Computed values

## trigonal AlGa<sub>5</sub>In<sub>2</sub>N<sub>8</sub> in No. 156
DFT-PBE results
conduction-band effective mass: 0.12 m_e

## TaNbN2 in P-6m2
PET-MAD-S 1.6 (machine-learned potential) results
remark: without LO-TO splitting
maximum zone-center phonon frequency (no LO-TO splitting): 819 cm⁻¹

## rhombohedral Cu<sub>3</sub>AgO<sub>2</sub> in No. 166
SevenNet-0 (machine-learned potential) results
average volume per atom: 14 A^3/atom

## tetragonal AlCo<sub>2</sub>Ti in No. 123
DFT-PBEsol results
lowest Γ-point phonon frequency excluding acoustic modes (imaginary reported as negative): 196.8 cm⁻¹

## cubic In<sub>3</sub>Tl<sub>4</sub>Co<sub>3</sub> in No. 229
DFT-PBE results
maximum local spin moment: 1.140 Bohr magnetons

## rocksalt NbC in No. 225, -1.6% biaxial strain in the (001) plane
DFT-PBEsol results
lowest Γ-point phonon frequency excluding acoustic modes (imaginary reported as negative): 519.9 cm⁻¹

## monoclinic ordered Si<sub>0.5</sub>Ge<sub>0.125</sub>Sn<sub>0.375</sub> in No. 3
rVV10 results
calculated band gap: 0.0 eV

## W3MoO12 in I4mm, +1.6% uniaxial strain along [001], other dimensions held
rev-vdW-DF2 results
conduction-band effective mass: 0.25 m_e

## rock-salt SnS in Fm-3m
r2SCAN+SOC results
bulk modulus B<sub>0</sub>: 59 GPa
observed: SnS (alpha): bulk modulus = 36.6 GPa

## rhombohedral NiCoVSi<sub>3</sub> in No. 160
PET-OMat-S (machine-learned potential) results
average volume per atom: 13 A^3/atom

## tetragonal TaGaSr<sub>2</sub>O<sub>6</sub> in No. 87, +0.5% biaxial strain in the (001) plane
DFT-PBE results
calculated band gap: 4.0 eV

## V4TaC5 in I4/mmm
DFT-PBE results
remark: doubtful: it includes the strain energy of another functional's geometry
formation enthalpy: -0.5 eV/atom

## trigonal GeSi<sub>3</sub>C<sub>3</sub>Sn in No. 156
DFT-PBEsol results
average DOS within approximately ±0.2 eV of the Fermi level: 0.241 states/eV per atom

## monoclinic NbO<sub>2</sub> in No. 12, +2.25% biaxial strain in the (001) plane
DFT-PBEsol results
remark: doubtful: the average over energy may be far from the value at the Fermi level itself, and can even change the other way
average DOS within approximately ±0.4 eV of the Fermi level: 0.314 states/eV per atom

## monoclinic AlGa<sub>3</sub>In<sub>2</sub>N<sub>6</sub> in No. 8
MACE-MPA-0 (machine-learned potential) results
average volume per atom: 13 A^3/atom

## ZrNb2CN2 in P3m1
DFT-PBEsol results
average DOS within approximately ±0.2 eV of the Fermi level: 0.426 states/eV per atom

## AgAlTe2 in I-42d, +1.5% uniaxial strain along [100]
DFT (LDA) results
remark: doubtful
ε<sub>∞</sub> (isotropic average): 9.281
direction-averaged n(0): 3.046

## CoAuC2Se2 in Pc, -1.5% biaxial strain in the (001) plane
DFT-PBE results
d<sub>max</sub> from C to its first coordination shell: 2.207 Å
strain perpendicular to the (001) plane: 0.645 %

## trigonal Te in No. 152, +4.5% shear strain between [1-100] and [0001]
r2SCAN+D4 results
remark: without LO-TO splitting
maximum zone-center phonon frequency (no LO-TO splitting): 142 cm⁻¹
observed: unstrained Te (P3221): highest zone-centre phonon = 141 cm⁻¹ (Raman at room temperature)

## AlNbTe2 in P-3m1
MACE-MPA-0 (machine-learned potential) results
formation enthalpy: -0.1 eV/atom

## hexagonal Al<sub>2</sub>ScB<sub>3</sub>N<sub>6</sub> in No. 187
rVV10 results
average volume per atom: 13 A^3/atom

## rhombohedral SnSTe in No. 160
PBE+D3(BJ) results
average DOS within approximately ±0.2 eV of the Fermi level: 0.606 states/eV per atom
Fermi-surface average of v<sub>F</sub>: 6.360 10⁵ m/s

## monoclinic Al<sub>2</sub>GaIn<sub>3</sub>N<sub>6</sub> in No. 8, -1.2% biaxial strain in the (001) plane
DFT-PBEsol results
hole effective mass m<sub>h</sub>* harmonically averaged over directions: 0.372 m_e
strain-induced change in total energy: 3.287 meV per atom
mean in-plane normal stress in the tension-positive convention: -3.343 GPa

## B2 OsSi, +1.5% shear strain between [110] and [001]
optB88-vdW results
strain-induced change in total energy: 0.720 meV per atom
tangential stress: 1.251 GPa